Calculated properties

BiHfAl (space group P4/nmm, no. 129), keeping the MgHfBi lattice by PET-OMat-S (machine-learned potential) (remark: without LO-TO splitting) → highest Γ-point phonon frequency 210 1/cm
CuNi4La (space group F-43m, no. 216) by r²SCAN → average DOS within approximately ±0.2 eV of the Fermi level 1.037 states/eV per atom
AuCs (space group P-6m2, no. 187) by HSE06 → calculated Eg^dir 2.593 eV
Mg5Ti3 (space group Pmmm, no. 47), keeping the Ti3In5 lattice by AM05 → magnetic moment per atom 0.2 Bohr magnetons per atom
MgGeO3 (space group C2/m, no. 12) by PET-MAD-S 1.6 (machine-learned potential) (remark: without LO-TO splitting) → highest Γ-point phonon frequency 846 1/cm; vs expt.: MgGeO3 (R-3): highest zone-centre phonon 719 cm⁻¹ (powder, 293 K, Raman spectroscopy)
Ruddlesden–Popper Ti2Sr3O7, +2.25% [100]/[001] shear strain by PBEsol → ΔE vs. the undeformed cell 1.602 meV per atom, τ 1.792 GPa
AlCuSe2 (space group P42/m, no. 84), +0.75% equibiaxial strain in (001) by r²SCANh → calculated Eg^dir 3.925 eV, ΔE vs. the undeformed cell 0.090 meV per atom, mean in-plane stress σ∥ (positive = tensile) 0.165 GPa; vs expt.: unstrained AlCuSe2 (chalcopyrite, I-42d): band gap 2.67 eV (298 K)
dolomite-type CdMgC2O6 (space group R-3) by PBEsol → average volume per atom 10 Å³ per atom; vs expt.: volume 10.30 Å³/atom (diffraction)
Ti4RuAlC2 (space group P-6m2) by LDA → average DOS within approximately ±0.2 eV of the Fermi level 0.647 states/eV per atom
AlSrSi (space group P4/nmm, no. 129), keeping the CaAlSi lattice by HSE06 → calculated electronic band gap 0.0 eV; vs expt.: unstrained AlSrSi (phase not stated): band gap 0 eV (a metal, no gap)
ordered Mg0.5Zn0.5O (space group P4/mmm, no. 123), under uniaxial strain of -1.5% in the [110] direction by PBEsol → ΔE vs. the undeformed cell 1.498 meV per atom, uniaxial stress (+ tensile, − compressive) -3.243 GPa
RuPbF6 (space group R-3, no. 148) by r²SCAN → maximum local spin moment 1.317 Bohr magnetons
BiZnTi (space group I4/mmm, no. 139), +5.4% [110]/[001] shear strain by PBEsol → average DOS within approximately ±0.2 eV of the Fermi level 0.652 states/eV per atom, ΔE vs. the undeformed cell 7.781 meV per atom, τ 2.329 GPa
Bi2O2Se (space group I4/mmm), +3% biaxial strain in the (100) plane by PET-OMat-S (machine-learned potential) → ΔE vs. the undeformed cell 12.59 meV per atom, mean in-plane stress σ∥ (positive = tensile) 3.421 GPa
InCuPdHf (space group F-43m, no. 216) by r²SCAN → lowest ω_opt(Γ) (< 0 if imaginary) 112.2 1/cm
LiRh3Ca2 (space group R-3m, no. 166) by r²SCAN (remark: without LO-TO splitting) → highest Γ-point phonon frequency 419 1/cm